r2SCAN meta-GGA gives the (01-12) surface of SnGaO2 (R-3m) a ΔE_ads of undissociated NH3 at the r²SCAN level of -0.83 eV.
r2SCAN meta-GGA predicts that HfZr2Ni (Cmcm) has an E_form of -0.2 eV/atom.
r2SCAN meta-GGA predicts that Ga5ZnTa2 (P-4m2) has a rigidity modulus of 100 GPa and a modulus of elasticity in tension of 244 GPa.
r²SCAN+rVV10 predicts that MnB12S11O54 (P1) has an E_form of -1.8 eV/atom.
the study of adsorption in the RPA (on RPBE's orbitals and structures) predicts that the (111) surface of L12 InPt3 has a RPA site-preference energy of CO (top minus best other site) of 0.05 eV and a RPA site energy difference for adsorbed H (atop minus most favorable other site) of 0.21 eV.
r2SCAN meta-GGA predicts that the (301) surface of In4CuLi (I422) has an E_vac − E_F of 3.6 eV.
r²SCAN+U predicts that PbBiFeTiO6 (Imm2) has an E_form of -2.0 eV/atom.
r2SCAN meta-GGA predicts that an isolated Bi solute atom in Ti2CN (R-3m) has a solution enthalpy ΔH_sol of bismuth of 7.41 eV, a solution energy of Bi at the solubility limit of 7.41 eV and a ΔV per Bi atom of 13.6 Å3.
r2SCAN meta-GGA gives Al3NiEr3Ge2 (P-62m) an average volume per atom of 19 Å^3/atom. In experiments on it, the volume is 18.65 Å³/atom (295 K, diffraction).
the study of adsorption in HSE06+D4 (starting from r²SCAN+rVV10's structures) predicts that the (11-20) surface of CdAlSbS (R3m) has an energy of adsorption of oxygen from D4-corrected HSE06 of -0.19 eV, an energy of adsorption of sulfur from D4-corrected HSE06 of -0.50 eV and an E_ads(O) − E_ads(S) (HSE06+D4) of 0.306 eV.
HSE06 hybrid DFT predicts that InCdAgSe3 (C222_1) has a calculated smallest valence-to-conduction band separation at the same k-point of 1.07 eV.
RPBE gives the (11-20) surface of Ca4IrO6 (R-3c) an E_ads of OH (RPBE) of -0.43 eV, an E_ads of OOH (RPBE) of 2.87 eV and an OH adsorption energy minus OOH adsorption energy using the RPBE functional of -3.303 eV.
r2SCAN meta-GGA gives TiErO3Cl (C2/m) (remark: 4f levels left out) a calculated band gap of 3.7 eV.
r2SCAN meta-GGA predicts that LaRhSb (Pnma) has an average volume per atom of 24 Å^3/atom.
r2SCAN meta-GGA gives Cu5Pd6Ta (Cmmm) a net magnetization of 0.0 μB per atom.
r²SCAN, against HSE06's band edges gives a Ga-on-P substitution in Sn2Be2AsP3 (C2) a depth of the donor charge transition level from the CBM of 1.25 eV, an acceptor level position above E_v of 0.89 eV and an energy separation between the deepest defect level and the nearest band edge of 0.59 eV.
r2SCAN meta-GGA gives Pt2Fe (I4/mmm) an average volume per atom of 14 Å^3/atom.
HSE06 hybrid DFT gives TiSi2O6 (C2/c) a calculated band gap of 6.2 eV.
r2SCAN meta-GGA predicts that orthorhombic zinc silicon nitride (Pna2_1) has a splitting between the lowest and next conduction bands at the conduction band minimum of 2.28 eV, a smallest separation ΔE_min to the next band for near-edge hole states of 0.00 eV, a hole effective mass in the lightest direction of 0.60 m₀, a m_h* along the heaviest direction of 4.42 m₀, an abs(E_v↑ − E_v↓) of 0.00 eV and a splitting between the top two valence bands at the VBM of 0.00 eV.
HSE06 hybrid DFT predicts that BaZnF4 (barium zinc fluoride) (Cmc2_1) has a calculated smallest valence-to-conduction band separation at the same k-point of 7.16 eV, a calculated E_gap with SO coupling of 7.02 eV, a density ρ of 5.07 g/cm^3 and an energy above the convex hull of competing phases of 2 meV/atom.
r²SCAN+U predicts that Ti16Fe12ZnCa3O48 (P1) (remark: the magnetic order is undecided) has a maximum local moment m_max of 3.43 μB, a saturation magnetisation μ_0M_s of 0.67 T and an energy by which FM order is favored over the best competing order of 0.0 meV per magnetic atom.
r2SCAN meta-GGA predicts that Sn2NaP3 (Cmc2_1) has a net magnetization of 0.0 μB per atom.
RPBE predicts that the (110) surface of inverse Heusler CoFe2Si (remark: on (110), next to Co and Fe) has a dissociative adsorption barrier of gas-phase N2 (RPBE) of 1.69 eV, an activation barrier E_a for N2(ads) dissociation calculated with the RPBE functional of 2.06 eV and a transition-state energy E_TS for dissociative adsorption of N2 with the RPBE functional of 1.69 eV.
HSE06 with spin-orbit coupling where it matters, at 300 K gives ZrBaN2 (P4/nmm) a hole density-of-states effective mass (HSE06) of 0.88 m₀.
r²SCAN+rVV10 predicts that Ca3Ni2Ga9 (Immm) has a net magnetization of 0.0 μB per atom.
HSE06 hybrid DFT gives In4CdSb4Se (R3m) an average volume per atom of 34 Å^3/atom.
r2SCAN meta-GGA predicts that Al (aluminum) (Fm-3m) (without spin polarization) has a calculated band gap of 0.0 eV. Measurements on Al (Fm-3m) find a band gap of 0 eV (a metal, no gap).
HSE06 with spin-orbit coupling where it matters, at 300 K predicts that BiCuOSe (bismuth copper oxyselenide) (P4/nmm) has a hole density-of-states effective mass (HSE06) of 2.58 m₀.
r2SCAN meta-GGA predicts that the (100) surface of YP5 (P21/m) has an E_vac − E_VBM of 4.5 eV.
r2SCAN meta-GGA gives the (01-12) surface of Sr3ZnTa2O9 (P-3m1) a surface energy σ of 1.1 J/m².
HSE06 hybrid DFT predicts that ZrSnB2O6 (R-3) has a calculated smallest valence-to-conduction band separation at the same k-point of 4.59 eV.
RPBE gives the (10-14) surface of ScHfN2 (R-3m) (slab: large) an E_ads(H) from RPBE of -0.028 eV.